First-principles data

* tetragonal CoNi3Al4 in P4/mmm, No. 123, Au_{Co}, substituted fraction x = 1/8: mBEEF (remark: doubtful: it includes the strain energy of another functional's geometry) ΔE_sub 0.8 eV
* hexagonal ScSe (scandium monoselenide) in P63/mmc, No. 194, neutral V_{Sc}, 32 atoms/cell: optB88-vdW electronic density of states near the Fermi level (within about 0.4 eV) 0.509 states/eV per atom
* tetragonal MgAg2GeS4 in I-4, No. 82, Pb_{Ge}, substituted fraction x = 1/5: DSH+SOC computed widest band gap in the vicinity of the Fermi level 2.338 eV, computed energy gap between occupied and unoccupied states 2.338 eV
* CsCl-type cobalt monosilicide, W_{Co}, substituted fraction x = 1/16: r2SCAN+rVV10 ΔE_sub 1.3 eV
* monoclinic CaMgHg2Zn3S7 in Cm, No. 8: r2SCAN formation enthalpy -1.0 eV/atom
* trigonal Y2GeCl2 in P-3m1, No. 164: HSE06+D3 computed band-gap energy 0.5 eV
* tetragonal La2NbIr4Ge3 in P-4m2, No. 115: r2SCAN+SOC electronic density of states near the Fermi level (within about 0.4 eV) 0.570 states/eV per atom
* trigonal Zr2TiMo3N6 in P312, No. 149, neutral V_{Zr} (site 1 of 2), 36 atoms/cell: r2SCAN-L electronic density of states near the Fermi level (within about 0.4 eV) 0.386 states/eV per atom
* Heusler-type trimanganese silicide, Pt_{Si}, substituted fraction x = 1/8: SevenNet-0 (machine-learned potential) ΔE_sub 1.5 eV
* orthorhombic HfCoSi3 in Cmmm, No. 65, (100) facet, 7.6 Å slab: PBEsol specific surface energy 2.1 J/m2
* PbO in I4/m, Li substituting for Pb, 1 in 12: r2SCAN (remark: doubtful: it includes the strain energy of another functional's geometry) ΔE_sub -0.2 eV
* PtCoGe in P3m1, (11-20) surface, 4.0 Å film: PBEsol specific surface energy 1.5 J/m2
* triclinic Al4GaN3As2 in P1, No. 1: vdW-DF-cx (remark: doubtful: it includes the strain energy of another functional's geometry) formation enthalpy -0.8 eV/atom
* orthorhombic Sc2Te3 (scandium(III) telluride) in Immm, No. 71, (010) facet, 14.4 Å slab: vdW-DF-cx electron affinity (EA) 4.4 eV
* tetragonal Au5SiSb in P4/mmm, No. 123, In_{Au} (12-fold site), substituted fraction x = 1/20: r2SCAN electronic density of states near the Fermi level (within about 0.4 eV) 0.272 states/eV per atom
* trigonal ordered Mg0.25Cd0.75S in P3m1, No. 156, Au_{Cd} (site 1 of 3), substituted fraction x = 1/12: PBEsol (remark: doubtful: the moment doesn't fit the electron count, so bands are partly filled on this k-mesh) total spin magnetic moment of the cell 0.556 Bohr magnetons, max. atomic spin moment m_s 0.149 Bohr magnetons
* monoclinic Ag2VPO6 in C2/m, No. 12: PBEsol a-axis lattice constant 12.56 Å, lattice constant b 6.249 Å, c-axis length 6.219 Å, density ρ 5.361 g/cc, avg. NN distance r_NN 1.714 Å, cell angle beta (conventional cell) 92.18 deg [experimental value: a = 12.431, b = 6.298, c = 6.3 Å (single crystal, single-crystal X-ray diffraction, on the paper's own axes)]
* Cd2Sn2AsSb3 in C2: SOGGA computed energy gap between occupied and unoccupied states 0.000 eV
* SmScSi in I4/mmm: PBEsol electronic density of states near the Fermi level (within about 0.2 eV) 4.120 states/eV per atom, spin polarization P close to the Fermi level 91.39 %, max. atomic spin moment m_s 5.639 Bohr magnetons
* hexagonal ZrCoC in P-62m, No. 189, (10-10) facet, 20.6 Å slab: HSE06 (remark: doubtful: the cells may be in different spin or electronic states, so their differences needn't come from the stated change) WF 3.5 eV
* monoclinic LaSc3N2O3 in Cm, No. 8: PBEsol mixing enthalpy with respect to C2/m La4N2O3 and C2/m Sc4N2O3 73.29 meV/atom
* AgC4N3 in Ima2, Au substituting for Ag, 1 in 6: HSE06+D3(BJ) (remark: doubtful: it includes the strain energy of another functional's geometry) ΔE_sub 0.7 eV
* hexagonal Zr4GaPN2 in P-6m2, No. 187: PET-OMat-S (machine-learned potential) K_0 144 GPa
* wolframite-type scandium tantalate in P2/c, No. 13: DSH computed widest band gap in the vicinity of the Fermi level 7.013 eV, computed energy gap between occupied and unoccupied states 7.013 eV